Formula	Symmetry	System	Method	Remark	Result	lab value
brucite magnesium dihydroxide	P-3m1	-	revPBE	-	static dielectric constant 5.3	static permittivity = 8.9 (brucite)
rhombohedral potassium metaborate	R-3c	-	r2SCAN meta-GGA	-	cell volume per atom 14.2 A^3/atom	volume = 14.37 Å³/atom (diffraction)
half-Heusler LaPdBi	-	-	MS2	-	computed min. direct gap 0.60 eV	-
defect chalcopyrite zinc selenogallate	I-4	-	BEEF-vdW	-	computed min. direct gap 1.35 eV	band gap = 2.47 eV (powder, 295 K, diffuse reflectance)
HoPO4	I41/amd	-	AM05	-	rigidity modulus μ of the isotropic aggregate 66.0 GPa; isotropic modulus of elasticity E 172 GPa; aggregate Poisson's ratio 0.305; elastic stiffness c11 270 GPa; elastic stiffness c12 30.1 GPa; elastic stiffness c13 98.8 GPa	Young's modulus = 170 GPa (polycrystal, 98% dense), Poisson's ratio = 0.299 (polycrystal, 98% dense)
NASICON-type RbTi2(PO4)3	-	-	r2SCAN+D3, Reuss's bound, as under hydrostatic pressure	-	bulk modulus B0 124 GPa	bulk modulus = 104 GPa (R-3c, single crystal, high-pressure single-crystal XRD)
cubic strontium difluoride	-	-	SCAN	-	ωTO(Γ) 239 1/cm	zone-centre TO phonon = 225 cm⁻¹ (fluorite, 80 K)
cubic Bi12GeO20	I23	-	vdW-DF-cx	-	computed bandgap energy 2.37 eV	band gap = 3.25 eV (optical)
tetragonal lanthanum tetraboride	P4/mbm	-	HSE06 hybrid DFT	-	ΔHf -0.61 eV/atom	-
portlandite hydrated lime	-	-	DFT (PBE)	the highest polar mode's	ωTO(Γ) 3703 1/cm	-
orthorhombic Gd4GaSbS9	Aea2	at the r²SCAN equilibrium geometry	PBE0	-	computed min. direct gap 3.86 eV	band gap = 2.41 eV (orthorhombic)
GdN	Fm-3m	-	RPBE	-	unit-cell edge length a 5.023 angstrom	a = 4.98 Å
1T-platinum(IV) sulfide	-	-	vdW-DF2	-	unit-cell edge length a 3.677 angstrom; lattice parameter c 5.478 angstrom	a = 3.543, c = 5.039 Å (diffraction)
tetragonal cerium orthovanadate	I41/amd	-	r2SCANh	-	elastic stiffness c33 306 GPa; elastic stiffness c44 40.1 GPa; elastic stiffness c66 8.1 GPa	-
naquite (iron monosilicide)	-	-	r2SCAN+rVV10	-	ΔHf -0.30 eV/atom	formation enthalpy = -80.33 kJ/mol, or -0.4163 eV/atom (298 K)
orthorhombic perovskite terbium scandate	-	-	rVV10	-	cell volume per atom 12.7 A^3/atom	volume = 12.39 Å³/atom (diffraction)
α-strontium orthophosphate	R-3m	-	r2SCANh	-	unit-cell edge length a 5.381 angstrom; lattice parameter c 19.775 angstrom	a = 5.389, c = 19.79 Å (rhombohedral, hexagonal axes)
beta-Na2S2	P63/mmc	-	optB86b-vdW	-	computed bandgap energy 1.21 eV	-
monoclinic dipotassium trimolybdate	C2/c	-	HSEsol	-	static dielectric constant 9.1	static permittivity = 5.6 (ceramic, microwave frequency, sintered at 520 °C)
demicheleite-(Br) (bismuth sulfide bromide)	-	-	BLYP	it relaxed far from the starting structure	unit-cell edge length a 8.884 angstrom; cell parameter along the b axis 4.215 angstrom; lattice parameter c 13.398 angstrom	a = 8.02, b = 4.01, c = 9.7 Å (diffraction, on the paper's own axes)
monazite-type lead(II) chromate	-	-	vdW-DF2	-	elastic stiffness c33 69.9 GPa; elastic stiffness c44 23.4 GPa; elastic stiffness c66 15.2 GPa	-
MnAl2O4 spinel	Fd-3m	-	vdW-DF3-opt2	-	bulk modulus B0 188 GPa	bulk modulus = 200 GPa (single crystal, Brillouin scattering)
magnesite (magnesium carbonate)	R-3c	-	r2SCAN+rVV10	-	ΔHf -2.26 eV/atom	formation enthalpy = -1112 kJ/mol (298 K)
CuHg(SeO3)2	P21/c	-	RPBE	it relaxed far from the starting structure	ΔHf -0.54 eV/atom	-
cubic sodium bromate	P213	-	DFT (PBEsol)	of the electrons alone, at long wavelengths	refraction index 1.69; Δn 0.000	refractive index = 1.6168 (cubic, at 589 nm)
cubic CeIr2	Fd-3m	-	RPBE	-	local spin moment on Ce 0.00 μ_B	-
Co3O4	Fd-3m	-	PBE+U	the highest of several	zone-center LO phonon frequency 675 1/cm	-
tetragonal Ba9SrTi10O30	P4	structure relaxed with r2SCAN+D4	r2SCAN meta-GGA	of the electrons alone, at long wavelengths	refraction index 2.35; Δn 0.135	-
beta-pyrochlore CsOs2O6	-	-	revPBE+D3	-	compressional wave velocity vp 5.73 km/s; transverse sound velocity 3.36 km/s; θ_Debye 451 K	Debye temperature = 232 K (β-pyrochlore)
rock-salt RbCl	Fm-3m	-	DFT (PBE)	-	unit-cell edge length a 6.699 angstrom	a = 6.58 Å (rock-salt, 298 K)
monoclinic chromium trichloride	-	-	r2SCAN-L	-	magnetic moment per atom 0.75 μB/atom	CrCl3 (rhombohedral low-temperature phase, R-3): saturation moment per atom = 0.75 μB (in a saturating field, 2 K, magnetization)
low-temperature argyrodite Ag8SnSe6	-	-	HSE06+D3	it relaxed far from the starting structure	ΔHf -0.20 eV/atom	formation enthalpy = -320.4 kJ/mol (298 K, EMF)